Computed values

With HSE06, we obtain for In3PAs2 (P3m1) a calculated Eg of 0.75 eV. As measured, In3PAs2 (alloy, F-43m) has a band gap of 0.7 eV (0 K, transmission edge and photoluminescence).
With MACE-MPA-0 (machine-learned potential), we obtain for the (10-10) surface of NiAs-type VP (P63/mmc) (5.4 Å film) a surface energy per unit area of 1.57 J m⁻².
Calculations on the C_P defect (next to 1 Al and 3 B) in Al3B2P5 (Cm) (1 out of 15) with PBEsol (remark: doubtful: it includes the strain energy of another functional's geometry) yield a substitution energy E_sub of 2.68 eV.
With r2SCAN, we obtain for Mn2Sb (P4/nmm) (remark: not the ground state) a N(E) within ~0.2 eV of EF of 0.719 states/eV per atom, a spin polarization near EF of -15.67 % and a largest local magnetic moment (spin contribution) of 3.591 μB. Experiment gives it an ordered moment of 3.9 μB (Cu2Sb type, for Mn, Mn2 site, antiparallel to Mn1).
With PBEsol, we obtain for ScCu2N2Cl (P-6m2) a formation enthalpy of -0.37 eV/atom.
Calculations on the N_O defect (site 2 of 2) in orthorhombic LaCrO3 (with 8.33% nitrogen) with LDA (remark: not the ground state; doubtful: the moment doesn't fit the electron count, so bands are partly filled on this k-mesh) yield a total spin magnetic moment of the cell of 10.71 μB and a largest local magnetic moment (spin contribution) of 2.109 μB.
Calculations on A15 Zr3Sn (Pm-3n) with vdW-DF-cx yield a N(E) within ~0.4 eV of EF of 1.269 states/eV per atom.
Calculations on the (11-20) surface plane of Fe3Co2Ni (P-3m1) (8.0 Å thick) with PBEsol yield a work function of 4.59 eV.
Calculations on orthorhombic AgF2 with r2SCAN+D3(BJ) yield a N(E) within ~0.4 eV of EF of 0.518 states/eV per atom.
With PW91, we obtain for the (11-20) surface plane of MoP (P-6m2) (11.2 Å thick) (remark: doubtful: it includes the strain energy of another functional's geometry) a surface energy per unit area of 2.36 J m⁻².
Calculations on Bi4AsTe2Se2Br (Cm) with PBE+D3(BJ) yield a mean bond length at the Te site for 3-fold coordination of 3.059 Å and a mean bond length at the Se site for 3-fold coordination of 2.890 Å.
Calculations on the (11-20) surface plane of TiWN (P3m1) (4.5 Å thick) with PBE yield a calculated Eg of 0.00 eV.